Calculated properties

compound; symmetry; case; theory; result; experiment
CuAlOTe; P4/nmm; -; r²SCAN; "cell length a 3.591 angstrom; lattice constant c 9.614 angstrom; mass per unit volume 6.273 g/cm³; mean nearest-neighbour distance 2.270 angstrom"; -
Pd2AuBi4; R-3m; at 2 GPa; r²SCAN; "cell length a 4.571 angstrom; lattice constant c 28.52 angstrom; mass per unit volume 12.03 g/cm³; mean nearest-neighbour distance 2.835 angstrom; shortest bond length from Pd to its first coordination sphere 2.770 angstrom; d_max from Pd to its first coordination shell 3.009 angstrom"; -
Ca2Co3As4; P4mm, no. 99; -; r²SCAN; "cell length a 4.033 angstrom; lattice constant c 9.579 angstrom; mass per unit volume 5.932 g/cm³; mean nearest-neighbour distance 2.485 angstrom"; -
orthorhombic-I HfO2; Pbca, no. 61; under uniaxial strain of +1% in the [100] direction; r²SCAN; "cell length a 5.090 angstrom; lattice parameter b 9.943 angstrom; lattice constant c 5.196 angstrom; mass per unit volume 10.63 g/cm³; mean nearest-neighbour distance 2.070 angstrom; shortest bond length from Hf to its first coordination sphere 2.035 angstrom"; "HfO2 (Pbca): a = 5.06, b = 10.017, c = 5.228 Å (diffraction, on the paper's own axes); unstrained HfO2 (phase not stated): density 10.2 g/cm³"